Computed values

| compound | space group | system | theory | remark | result | lab value |
|---|---|---|---|---|---|---|
| SrBi2O6 | P-31m | Ru substituting for Bi, 25% Ru | r2SCAN+SOC | - | calculated widest DOS gap near the Fermi level E$_F$ 0.359 eV; calculated highest occupied to lowest unoccupied eigenvalue gap 0.359 eV | undoped SrBi2O6 (P-31m): optical gap 2.0 eV (diffuse reflectance) |
| La2CN3Cl | Cmmm | Te substituting for Cl, 1 in 4 | DD-r2SCANH | doubtful: the run may have ended in a false, metastable or unconverged electronic or spin state | calculated widest DOS gap near the Fermi level E$_F$ 2.793 eV; calculated highest occupied to lowest unoccupied eigenvalue gap 0.000 eV; net spin magnetic moment per cell 0.000 μB; largest atomic spin magnetic moment 0.053 μB | - |
| 3R-InAgO$_2$ | - | zinc incorporated on the indium sublattice, 1 in 7 | DFT-HSE06 | doubtful: the k-mesh, or the interpolation on it, may be too coarse | calculated widest DOS gap near the Fermi level E$_F$ 1.472 eV | undoped InAgO2 (3-layer polytype, R-3m): band gap 2.05 eV (powder, diffuse reflectance) |
| MgHgZn4Te6 | Cm | - | DFT-HSE06 | - | calculated widest DOS gap near the Fermi level E$_F$ 1.659 eV; calculated highest occupied to lowest unoccupied eigenvalue gap 1.659 eV | - |